{"formula": "cubic K3TeF", "sg": "Pm-3m", "case": "under biaxial strain of +2.4% in the (001) plane", "xc": "GGA-PBEsol", "cell volume per atom [Å3/atom]": 29.5}
{"formula": "rhombohedral Y3GaN4", "sg": "R-3m", "xc": "WC", "cell volume per atom [Å3/atom]": 13.2}
{"formula": "FeSi-type RuSi", "sg": "P2_13", "xc": "SevenNet-0 (machine-learned potential)", "cell volume per atom [Å3/atom]": 13.0}
{"formula": "orthorhombic TiCu3Al8", "sg": "C222", "xc": "GGA-PBEsol", "cell volume per atom [Å3/atom]": 15.5}
{"formula": "Bi3SbSe3Te3", "sg": "Cm", "case": "+1% biaxial strain in the (001) plane", "xc": "GFN1-xTB (tight binding)", "cell volume per atom [Å3/atom]": 28.1}
{"formula": "hexagonal Sc2Zn2CP2", "sg": "P-6m2", "case": "under biaxial strain of -2.4% in the (0001) plane", "xc": "PET-MAD-S 1.6 (machine-learned potential)", "cell volume per atom [Å3/atom]": 16.3}
{"formula": "tetragonal Sr2HfTiO6", "sg": "P4/mmm", "case": "at 5 GPa", "xc": "GGA-PBE", "cell volume per atom [Å3/atom]": 12.9}
{"formula": "orthorhombic Gd2RhCuZn2", "sg": "Pnma", "xc": "PBE+U", "cell volume per atom [Å3/atom]": 19.5}
{"formula": "trigonal AgAl", "sg": "P3m1", "xc": "MACE-MPA-0 (machine-learned potential)", "cell volume per atom [Å3/atom]": 16.9, "measured": "AgAl (R-3m): volume = 17.18 Å³/atom (diffraction)"}
{"formula": "AlB2-type HfB2", "xc": "PET-OMAD-S (machine-learned potential)", "cell volume per atom [Å3/atom]": 9.8, "measured": "volume = 9.90 Å³/atom (diffraction)"}
{"formula": "orthorhombic RbLiVO3", "sg": "Cmcm", "xc": "PBE+U", "cell volume per atom [Å3/atom]": 15.9}
{"formula": "O3-NaCrO2", "sg": "R-3m", "xc": "DFT-LDA", "cell volume per atom [Å3/atom]": 9.7}
{"formula": "trigonal Ge5Si", "sg": "P3m1", "xc": "PET-OMat-S (machine-learned potential)", "cell volume per atom [Å3/atom]": 23.2}
{"formula": "rhombohedral MgCdZn2O4", "sg": "R3m", "case": "under biaxial strain of -0.75% in the (0001) plane", "xc": "GGA-PBE", "cell volume per atom [Å3/atom]": 13.3}
{"formula": "hexagonal HfP", "sg": "P6_3/mmc", "xc": "GGA-PBE", "cell volume per atom [Å3/atom]": 18.4}
{"formula": "rhombohedral AgFeO2", "sg": "R-3m", "xc": "PET-OMat-S (machine-learned potential)", "cell volume per atom [Å3/atom]": 11.8, "measured": "volume = 12.39 Å³/atom (diffraction)"}
{"formula": "rhombohedral HfZr2Nb2N5", "sg": "R3m", "case": "under biaxial strain of -1.6% in the (0001) plane", "xc": "r²SCAN", "cell volume per atom [Å3/atom]": 11.2}
{"formula": "monoclinic Pt3NiSi4", "sg": "P2_1/m", "xc": "PET-OMat-S (machine-learned potential)", "cell volume per atom [Å3/atom]": 14.5}
{"formula": "orthorhombic RuWO5", "sg": "Amm2", "xc": "GGA-PBEsol", "cell volume per atom [Å3/atom]": 12.8}
{"formula": "monoclinic TiV2NbO8", "sg": "C2/m", "case": "under biaxial strain of +0.8% in the (010) plane", "xc": "GGA-PBE", "cell volume per atom [Å3/atom]": 10.9}
{"formula": "hexagonal CdSe", "sg": "P6_3/mmc", "xc": "revPBE+D3(BJ)", "cell volume per atom [Å3/atom]": 22.7, "measured": "CdSe (P63mc): volume = 28.05 Å³/atom (diffraction)"}
{"formula": "Au3PTe4", "sg": "I-42m", "xc": "PET-OMat-S (machine-learned potential)", "cell volume per atom [Å3/atom]": 30.5}
{"formula": "orthorhombic Pb7SnS4Se4", "sg": "Cmmm", "xc": "GGA-PBEsol", "cell volume per atom [Å3/atom]": 26.8}
{"formula": "cubic Pb2HfRuO6", "sg": "Fm-3m", "xc": "GGA-PBE", "cell volume per atom [Å3/atom]": 13.4}
{"formula": "trigonal WSiC2", "sg": "P3m1", "xc": "SevenNet-l3i5 (machine-learned potential)", "cell volume per atom [Å3/atom]": 11.5}
{"formula": "tetragonal HfSnO4", "sg": "I4_1md", "xc": "GGA-PBE", "cell volume per atom [Å3/atom]": 12.7}
{"formula": "cubic Na3Cd", "sg": "Fm-3m", "xc": "GGA-PBEsol", "cell volume per atom [Å3/atom]": 28.4}
{"formula": "orthorhombic SiGeC14", "sg": "Imm2", "case": "under biaxial strain of +0.75% in the (100) plane", "xc": "GGA-PBE", "cell volume per atom [Å3/atom]": 7.2}
{"formula": "trigonal ZrSiC2", "sg": "P3m1", "xc": "GGA-PBE", "cell volume per atom [Å3/atom]": 13.5}
{"formula": "trigonal NaFe2O3", "sg": "P-3m1", "case": "+0.75% strain applied along the [1-100] axis", "xc": "MACE-MPA-0 (machine-learned potential)", "remark": "not the ground state", "cell volume per atom [Å3/atom]": 11.2, "measured": "unstrained NaFe2O3 (P-3m1): volume = 10.42 Å³/atom (diffraction)"}
{"formula": "B11 TiAg", "xc": "r2SCAN+SOC", "cell volume per atom [Å3/atom]": 17.1, "measured": "TiAg (P4/mmm): volume = 17.17 Å³/atom (diffraction)"}
{"formula": "rhombohedral Sn3GeTe4", "sg": "R3m", "xc": "PET-MAD-S 1.6 (machine-learned potential)", "cell volume per atom [Å3/atom]": 32.1}